DFT results

ytterbium (Yb) (No. 225) by PET-OMat-S (machine-learned potential) => incompressibility 45 GPa [lab value: bulk modulus 13.3 GPa (298 K, isothermal)]
body-centered cubic nickel by LDA (VWN) => N(E) within ~0.2 eV of EF 1.896 states/eV per atom, average vF 2.414 10⁵ m/s, spin polarization P close to the Fermi level -60.16 %, max. atomic spin moment ms 0.536 μB [lab value: Ni (Fm-3m): ordered moment 0.62 μB (for Ni, neutron scattering)]
tungsten diselenide (WSe2), free-standing 2D crystal, uniaxially strained in-plane by +3%, normal to a shortest lattice vector by PBEsol => calculated Eg 0.00 eV
Ba2 O6 Pb1 Sn1 (No. 225), (001) in-plane biaxial strain of +1% by PBE => mass density 7.355 g cm⁻³, mean nearest-neighbour distance 2.283 angstrom, distance from barium to the closest atom in its first coordination shell 3.022 angstrom, largest Ba–ligand distance in the first coordination shell 3.045 angstrom, strain perpendicular to the (001) plane -0.531 %
Mo2 S1 Se1 Te2 (No. 156) by r2SCAN+rVV10 => lattice constant a 3.384 angstrom, c lattice constant 13.49 angstrom, mass density 6.928 g cm⁻³, mean nearest-neighbour distance 2.591 angstrom, distance from selenium to the closest atom in its first coordination shell 2.557 angstrom, largest Se–ligand distance in the first coordination shell 2.557 angstrom
B1 In1 P2 (No. 156) by r2SCAN => V/N 18.1 Å³ per atom
boron nitride (BN) (No. 187) by optB88-vdW => elastic stiffness constant C33 40.39 GPa, elastic stiffness constant C44 5.97 GPa
Al2 As1 P1 (No. 160), under 1.5 GPa by PET-OMAD-S (machine-learned potential) => V/N 21.2 Å³ per atom
Li (Fm-3m) by PBEsol => lattice constant a 4.322 angstrom, mass density 0.571 g cm⁻³, mean nearest-neighbour distance 3.056 angstrom, distance from lithium to the closest atom in its first coordination shell 3.056 angstrom, largest Li–ligand distance in the first coordination shell 3.056 angstrom [lab value: a = 4.388 Å (γ, fcc, cold worked, below -201 C), density 0.5445 g/cm³ (ccp, 78 K)]
Mo1 S3 Se5 W3 (No. 8), (100) in-plane biaxial strain of +0.8% by PBE+D3(BJ) => calculated Eg 0.72 eV
Br2 I2 Sn1 Sr1 (No. 160) by LDA => hole eff. mass (directional harmonic avg.) 1.868 m₀
Li3OBr (Pm-3m), on the lattice of Li3OCl by PBEsol => wavenumber of the lowest-lying optical phonon at the Brillouin zone centre (negative if imaginary) 188.9 1/cm
Cu5S2Se2Te (R3m) by PBE => V/N 20.4 Å³ per atom
Cu2InAlO4 (P2/m) by LDA => V/N 11.5 Å³ per atom
Pb2TiMoO6 (Fm-3m) by PBEsol (remark: doubtful) => net magnetization 0.00 μ_B/atom
PZT 50/50 (Pb2ZrTiO6) (No. 44) by HSEsol => calculated Eg (direct) 4.216 eV